{"formula": "body-centered cubic columbium", "case": "biaxially strained by -1.5% in the (001) plane", "observed": "unstrained Nb (Im-3m): volume = 18.07 Å³/atom (diffraction)", "xc": "PET-OMAD-S (machine-learned potential)", "volume [Å³ per atom]": 17.3}